DFT results

crystal, space group, experimental value, theory, result
NbNS, Pmmn, -, r2SCAN+D4, E_f -1.07 eV per atom
SnCl2F2, I4/mmm, -, rev-vdW-DF2, V/N 24.3 Å3/atom
cubic perovskite PbGeO3, -, "PbGeO3 (phase not stated): optical gap = 3.94 eV (powder, nanostructure, flower-like microstructures of nanorods 100-300 nm wide, optical absorption edge)", HSE06 hybrid DFT, electronic band gap at the HSE06 level 0.79 eV
A15 Mo3Os, Pm-3n, volume = 15.33 Å³/atom (diffraction), r2SCAN meta-GGA, V/N 15.3 Å3/atom
Cd3PI3, Pmm2, -, G0W0 with spin-orbit coupling, computed bandgap 2.51 eV
SnCaTe2, P4/mmm, -, r2SCAN+rVV10, V/N 32.0 Å3/atom
LiNi2Sn, Fm-3m, -, r2SCAN meta-GGA, E_f -0.22 eV per atom
LaThB4C4, P4/m, -, r2SCAN meta-GGA, 300 K resistivity of 8-nm-wide square nanowires calculated with the r²SCAN functional 40.2 micro-ohm cm
Bi2Mg2Rb, I4/mmm, -, "r2SCAN+rVV10, for the best-conducting or the mean polarisation", lowest plasmon energy (best-conducting or mean polarization) 3.80 eV
MgAgAs-type PtLuSb, -, -, r2SCAN+rVV10, computed bandgap 0.23 eV
BaLa2ZnO5, I4/mcm, -, "r2SCAN, quasi-harmonic to first order", r²SCAN orientation-averaged coefficient of linear thermal expansion at 300 K 13.8 ×10⁻⁶ K⁻¹; r2SCAN average linear TEC in the range 300–1000 K 14.8 ×10⁻⁶ K⁻¹; thermodynamic Gruneisen parameter γ_th at T = 300 K from the r2SCAN meta-GGA 2.05; isochoric temperature derivative of pressure at 300 K from r2SCAN 4.78 MPa/K
Bi2LiNaTe4, R-3m, -, r2SCAN meta-GGA, density 6.32 g/cm3; energy above the lowest-energy combination of other phases 8 meV atom⁻¹; cohesive energy E_c 2.66 eV per atom
TaTe3, P2_1/m, -, r2SCAN+D4, E_f -0.29 eV per atom
Sn4Sr, Cmcm, -, r2SCAN meta-GGA, magnetic moment 0.00 μ_B/atom
BaAg2SnGe, I4mm, -, DFT (PBEsol), magnetic moment 0.00 μ_B/atom
PtCa2Sr, Cmcm, -, r2SCAN meta-GGA, density 4.56 g/cm3; energy above the lowest-energy combination of other phases 32 meV atom⁻¹; cohesive energy E_c 3.52 eV per atom; electronic density of states at the Fermi level N(E_F) 0.43 per eV per atom
KHS, P4/nmm, -, r2SCAN meta-GGA, computed E_g (direct) 3.90 eV
Ag4TeSe3S4, P1, -, r2SCAN meta-GGA, V/N 24.2 Å3/atom
BaHPO3, R3m, -, r2SCAN+rVV10, computed E_g (direct) 5.75 eV
Ga2Te2Se, Cc, -, r2SCAN+rVV10, conduction-band effective mass 0.37 m_e
HgCs6C48, P6/mmm, -, r2SCAN meta-GGA, E_f -0.07 eV per atom
Cs2HgS2, I4/mmm, -, HSE06 hybrid DFT, computed bandgap 3.11 eV
LiGe2N3, Cmc2_1, "band gap = 3.9 eV (powder, diffuse reflectance)", DFT (PBEsol), computed bandgap 2.89 eV
Ta2BSe2, R-3m, -, r2SCAN+D4, V/N 17.5 Å3/atom
RuSc3C4, Immm, -, r2SCAN meta-GGA, smallest principal plasma frequency ħω_p 1.74 eV; solar absorptance α_s (flat surface) 53 %; −ε_1/ε_2 at 633 nm 0.00; spectral reflectance at 633 nm 45 %; visible light transmittance of a 10 nm thick film 28 %
CuS2, Pnnm, -, r2SCAN meta-GGA, E_f -0.19 eV per atom
PtLi6Si2, P3m1, -, DFT (PBEsol), density 4.05 g/cm3; electronic density of states at the Fermi level N(E_F) 0.37 per eV per atom
Al2Ga3Sc, P-3m1, -, r2SCAN meta-GGA, V/N 16.7 Å3/atom
NaGeI3, P1, -, HSE06 hybrid DFT, computed bandgap 2.63 eV
PdNbCu3Te4, P-43m, -, HSE06 hybrid DFT, computed bandgap 1.39 eV
Sr2GeTeSe3, Ama2, -, HSE06 hybrid DFT, computed E_g (direct) 2.33 eV
ZnBaB2O5, C2, -, HSE06 hybrid DFT, computed bandgap 5.54 eV